DFT results

At the LDA level, CaCd2O3 (P-3m1) shows a cell volume per atom of 12.6 Å^3/atom.
According to r2SCAN, Ti3C2N (P-3m1) (uniaxial strain ε = +2.4% along [1-100]) has a cell volume per atom of 10.1 Å^3/atom.
At the PBEsol level, B2NAs (R3m) shows a cell volume per atom of 9.6 Å^3/atom.
At the PBEsol level, Rb2ZnH4 (I4/mmm) shows a cell volume per atom of 15.6 Å^3/atom.
According to r2SCAN+SOC, Sc2S (I4/mmm) has a cell volume per atom of 17.5 Å^3/atom.
According to PBEsol, nickel(II) orthosilicate (Ni2SiO4) (Fd-3m) (-1.5% (111) biaxial strain) has a cell volume per atom of 9.1 Å^3/atom. When unstrained Ni2SiO4 (Fd-3m) is measured, the volume is 9.30 Å³/atom (293 K, diffraction).
According to MS-PBEl, NbTiGe (I4/mmm) has a cell volume per atom of 16.4 Å^3/atom.
According to r2SCAN, SrZn2O3 (Immm) has a cell volume per atom of 12.4 Å^3/atom.